Computed values

formula	space group	expt.	method	remark	result
GdNiAs	P6₃/mmc	-	DFT (r2SCAN)	-	largest local moment 7.10 Bohr magnetons; magnetic polarization J 1.51 T; absolute DOS spin polarization at EF 37 %; ferromagnetic stabilization energy relative to the lowest competing magnetic order 18 meV per magnetic atom
La2CoCrO6	R-3	-	r²SCAN+U	-	largest local moment 2.38 Bohr magnetons; magnetic polarization J 0.31 T; ferromagnetic stabilization energy relative to the lowest competing magnetic order 23 meV per magnetic atom
CuSiO₃	Pnma	-	DFT (r2SCAN)	-	largest local moment 0.68 Bohr magnetons; magnetic polarization J 0.00 T; ferromagnetic stabilization energy relative to the lowest competing magnetic order -25 meV per magnetic atom
CaSm3N	Pm-3m	-	DFT (r2SCAN)	4f moments left out	largest local moment 0.15 Bohr magnetons; magnetic polarization J 0.11 T; absolute DOS spin polarization at EF 4 %; ferromagnetic stabilization energy relative to the lowest competing magnetic order 9 meV per magnetic atom
BaFe2O4	R3	BaFe2O4 (Cmc21): ordered moment 4.58 μB (for Fe)	r²SCAN+U	-	largest local moment 3.67 Bohr magnetons; magnetic polarization J 0.00 T; ferromagnetic stabilization energy relative to the lowest competing magnetic order -349 meV per magnetic atom
NaTi₂O₄	P1	-	r²SCAN+U	-	largest local moment 0.63 Bohr magnetons; magnetic polarization J 0.13 T; ferromagnetic stabilization energy relative to the lowest competing magnetic order 4 meV per magnetic atom
LiMn₆In₂Ga₂Sn₂	Amm2	-	DFT (r2SCAN)	-	largest local moment 3.55 Bohr magnetons; magnetic polarization J 0.00 T; absolute DOS spin polarization at EF 0.0 %; ferromagnetic stabilization energy relative to the lowest competing magnetic order -62.7 meV per magnetic atom
Li3CuMn4O12	Imm2	-	DFT (r2SCAN)	-	largest local moment 2.17 Bohr magnetons; magnetic polarization J 0.51 T; absolute DOS spin polarization at EF 100 %
FeOsO₄	C2/m	-	r²SCAN+U	-	largest local moment 3.87 Bohr magnetons; magnetic polarization J 0.00 T; absolute DOS spin polarization at EF 0.0 %; ferromagnetic stabilization energy relative to the lowest competing magnetic order -11 meV per magnetic atom
Na2CuInF7	Imma	-	DFT (r2SCAN)	-	largest local moment 0.76 Bohr magnetons; magnetic polarization J 0.00 T; ferromagnetic stabilization energy relative to the lowest competing magnetic order -55 meV per magnetic atom
Mn₂CoNi	Fm3̄m	-	DFT (r2SCAN)	-	largest local moment 3.42 Bohr magnetons; magnetic polarization J 2.20 T; absolute DOS spin polarization at EF 74 %; ferromagnetic stabilization energy relative to the lowest competing magnetic order 165 meV per magnetic atom
Fe₂AsSe₃	C2/m	-	r²SCAN+rVV10	-	largest local moment 1.09 Bohr magnetons; magnetic polarization J 0.00 T; absolute DOS spin polarization at EF 0.0 %; ferromagnetic stabilization energy relative to the lowest competing magnetic order -8 meV per magnetic atom
Cs₃Co₄O₈	P1	-	r²SCAN+U	-	largest local moment 2.88 Bohr magnetons; magnetic polarization J 0.04 T; ferromagnetic stabilization energy relative to the lowest competing magnetic order -343 meV per magnetic atom
AgRuF₆	P4₂/mcm	-	r²SCAN+rVV10	-	largest local moment 1.60 Bohr magnetons; magnetic polarization J 0.00 T; ferromagnetic stabilization energy relative to the lowest competing magnetic order -1 meV per magnetic atom
Heusler Rh₂MnGe	-	saturation moment per atom 1.07 μB (L21, spontaneous magnetisation at 4.2 or 5 K)	DFT (r2SCAN)	-	largest local moment 3.87 Bohr magnetons; magnetic polarization J 1.06 T; absolute DOS spin polarization at EF 83 %; ferromagnetic stabilization energy relative to the lowest competing magnetic order 19.6 meV per magnetic atom
hexagonal Gd(OH)₃	-	saturation moment per atom 0.9986 μB (powder, in a saturating field, 2 K, SQUID magnetisation)	r²SCAN+rVV10	-	largest local moment 6.91 Bohr magnetons; magnetic polarization J 0.00 T; ferromagnetic stabilization energy relative to the lowest competing magnetic order -1 meV per magnetic atom
Ca₃Mn₂CoSi₃	C2/m	-	DFT (r2SCAN)	-	largest local moment 3.66 Bohr magnetons; magnetic polarization J 0.00 T; absolute DOS spin polarization at EF 0.0 %
LiFeSe2	I-42d	-	hybrid DFT (HSE06)	-	largest local moment 3.76 Bohr magnetons; magnetic polarization J 0.00 T; ferromagnetic stabilization energy relative to the lowest competing magnetic order -315 meV per magnetic atom
Ba₂FeMoO₆	I4/mmm	ordered moment 0.38 μB (tetragonal double perovskite, for Fe, 290 K, at room temperature, far below saturation value, neutron diffraction Rietveld); Ba2FeMoO6 (Fm-3m): saturation moment per atom 0.372 μB (polycrystal, 10 K, SQUID magnetometry)	r²SCAN+U	-	largest local moment 3.46 Bohr magnetons; magnetic polarization J 0.00 T; ferromagnetic stabilization energy relative to the lowest competing magnetic order -13 meV per magnetic atom
CuFeSiO4	I-4	-	r²SCAN+rVV10	-	largest local moment 3.65 Bohr magnetons; magnetic polarization J 0.00 T; ferromagnetic stabilization energy relative to the lowest competing magnetic order -6 meV per magnetic atom
Bi4NiCoO8	Pba2	-	r²SCAN+U	-	largest local moment 2.61 Bohr magnetons; magnetic polarization J 0.00 T; ferromagnetic stabilization energy relative to the lowest competing magnetic order -6 meV per magnetic atom
BaCuSi₂O₆	I4/m	-	DFT (r2SCAN)	-	largest local moment 0.67 Bohr magnetons; magnetic polarization J 0.00 T; ferromagnetic stabilization energy relative to the lowest competing magnetic order -7 meV per magnetic atom
SrRu₂O₆	Pmn2₁	SrRu2O6 (P-31m): ordered moment 1.3 μB (for Ru)	DFT (r2SCAN)	-	largest local moment 1.22 Bohr magnetons; magnetic polarization J 0.00 T; ferromagnetic stabilization energy relative to the lowest competing magnetic order -183 meV per magnetic atom
CrGeO₃(OH)	Pm	-	DFT (r2SCAN)	-	largest local moment 2.36 Bohr magnetons; magnetic polarization J 0.00 T; ferromagnetic stabilization energy relative to the lowest competing magnetic order -51 meV per magnetic atom